Calculated properties

[HSE06] WPd3 [No. 139], at a pressure of 5 GPa: calculated band gap Eg = 0.0 eV
[HSEsol] Nb4ZnSiC2 [P-6m2]: calculated band gap Eg = 0.0 eV
[LDA] Li3Sn [No. 225], at a pressure of 3 GPa: calculated band gap Eg = 0.0 eV
[r2SCAN] Al3NP2 [No. 115], uniaxially strained by +3% along [001], zero transverse strain: calculated band gap Eg = 0.6 eV
[HSE06] Au2HgSiSSe3 [Cm]: calculated band gap Eg = 1.5 eV
[PBEsol] Ca2Rh3Li [R-3m]: calculated band gap Eg = 0.0 eV
[PBEsol+D3(BJ)+U] MgHg2Zn2Se5 [No. 44]: calculated band gap Eg = 0.3 eV
[WC] Li3As [No. 225]: calculated band gap Eg = 1.2 eV
[LDA] CaLaTeSe [R3m]: calculated band gap Eg = 0.0 eV
[HSE06] 4H-SiC, shear strain of +1.5% between the [0001] and [1-100] directions: calculated band gap Eg = 3.1 eV; vs experiment: unstrained SiC (4H, P63mc): band gap 3.26 eV (below 5 K)
[r²SCAN+D3(BJ)] C2F4 [No. 14], at a pressure of 2 GPa: calculated band gap Eg = 5.7 eV
[AM05] Hf2ZrRuN4 [No. 187]: calculated band gap Eg = 0.0 eV
[HISS] 8H-ZnS [No. 186], ε_biax = -2.4% in the (10-10) plane: calculated band gap Eg = 4.0 eV; vs experiment: unstrained ZnS (8H, P63mc): band gap 3.83 eV
[PBEsol+SOC] HfCoPt2 [P4/mmm]: calculated band gap Eg = 0.0 eV
[PBEsol+D3(BJ)] InGa2AlP4 [No. 115], ε_biax = +0.5% in the (001) plane: calculated band gap Eg = 1.4 eV
[HSE06+D3(BJ)] Bi2N [R-3m]: calculated band gap Eg = 0.0 eV
[HSE06] NaGaPbO4 [No. 82], at the lattice parameters of NaGaGeO4: calculated band gap Eg = 3.1 eV
[HSE06] CuAu2Zn [I-4m2]: calculated band gap Eg = 0.0 eV
[HSE06] TiOsTe [F-43m], on the lattice of TiFeTe: calculated band gap Eg = 1.8 eV
[HSE06+D3(BJ)] 3R-WS2, shear strain of +3% between the [1-100] and [11-20] directions: calculated band gap Eg = 1.6 eV; vs experiment: unstrained WS2 (3R, R3m): optical gap 2.07 eV
[HSE06] Mg2GeO4 [Fd-3m], +3% uniaxial strain along [001], other dimensions held: calculated band gap Eg = 5.0 eV; vs experiment: Mg2GeO4 (spinel, Fd-3m): optical gap 5.1 eV (film, spectroscopic ellipsometry)
[BLYP] V3PtB4 [No. 47]: calculated band gap Eg = 0.0 eV
[B1WC] half-Heusler ZrRhSb: calculated band gap Eg = 1.9 eV
[HSE06+D3] HP1-SiS2, +0.8% strain applied along the [010] axis: calculated band gap Eg = 4.3 eV
[PBEsol] TiFe4Pd [No. 216], at the lattice parameters of ZrFe4Pd (remark: doubtful): calculated band gap Eg = 0.0 eV
[LDA] SiI4 [I-42m]: calculated band gap Eg = 1.9 eV
[HSE06] AgGaSe2 [No. 84]: calculated band gap Eg = 3.2 eV; vs experiment: AgGaSe2 (I-42d): band gap 1.76 eV (single crystal, 295 K, optical absorption edge)
[HSE06] Si2CGe [Pmm2], -2.25% uniaxial strain along [010]: calculated band gap Eg = 0.0 eV
[HSE06] Li2Mg2InGaO6 [No. 5]: calculated band gap Eg = 4.7 eV
[r2SCAN] hexagonal Li3P [No. 194], at a pressure of 6 GPa: calculated band gap Eg = 0.8 eV
[LDA] GaAlN2 [No. 166]: calculated band gap Eg = 2.2 eV
[PBEsol] BaPtAl2 [R3m]: calculated band gap Eg = 0.0 eV